compound; symmetry; case; method; remark; result; lab value
N₃Sc₂Y; Cmcm, orthorhombic; -; DFT-HSE06; doubtful: the step to a band edge, which was taken from another method's bands, may not hold here; calculated Eg (direct) 1.068 eV; -
MgO₆Pb₂Te; Fm-3m, cubic; -; DFT-r2SCAN; -; ΔEf -1.62 eV/atom; -
Nb2O5; Pmm2; +1.6% biaxial strain in the (010) plane; HSE06@PBE; -; calculated band-gap energy 3.34 eV; Nb2O5 (phase not stated): band gap 3.4 eV (n-type)
sigma-Ni₂O₇P₂; -; (001) plane strained biaxially by +1%; DFT-PBEsol; not the ground state; "highest spin moment of any atom 1.621 Bohr magnetons; elastic strain energy 1.086 meV/atom; average in-plane stress (tensile positive) 1.980 GPa"; -
O₇ScSi₂Y; C2, monoclinic; +2% uniaxial deformation along [100]; PBE+D3(BJ)-ATM; -; "elastic strain energy 3.324 meV/atom; uniaxial stress (tension positive) 4.388 GPa"; -
Hf₃S₈Sn; P-4m2, tetragonal; -; MACE-MPA-0 (machine-learned potential); -; ΔEf -1.03 eV/atom; -
LiS₂Sb; I4₁/amd, tetragonal; -; MACE-MPA-0 (machine-learned potential); -; ΔEf -0.67 eV/atom; -
Ti3VO8; Cm; -; PET-OMat-S (machine-learned potential); without LO-TO splitting; highest optical phonon frequency at Γ 877 cm^-1; -
GeSb₂Te₄; -; nanosheet, uniaxially strained in-plane by +1%, normal to a shortest lattice vector, remaining dimensions unchanged; rSCAN; doubtful; electron affinity χ 4.31 eV; -
SbTaCl8; P2/m; -; PBE+D3(BJ); -; mean atomic volume 26.9 Å³/atom; -
In2GeSiO7; Cm; +2.4% biaxial strain in the (001) plane; DFT-PBE; doubtful; directional harmonic mean hole mass ⟨1/mh*⟩⁻¹ 8.751 mₑ; -
TiSnS4; P-3m1; +0.8% biaxial strain in the (0001) plane; GW (G0W0 from PBE); -; calculated Eg (direct) 1.521 eV; -
MgHgZnSe3; P3m1; -; SevenNet-l3i5 (machine-learned potential); -; lowest optical-branch frequency at the BZ center (negative for an imaginary mode) -64.52 cm^-1; -
BaSrTi2O6; P4/mmm; -1% biaxial strain in the (110) plane; DFT-PBE; -; out-of-plane strain normal to (110) 0.590 %; -
CdO₄Zn₃; Cm, monoclinic; -; HSE06@PBE; -; calculated band-gap energy 1.86 eV; CdO4Zn3 (alloy, P63mc): band gap 2.46 eV (film, near-band-edge luminescence)
Ba₂O₆RuSn; Fm-3m, cubic; -; DFT-PBE; -; net spin moment 0.22 μ_B/atom; -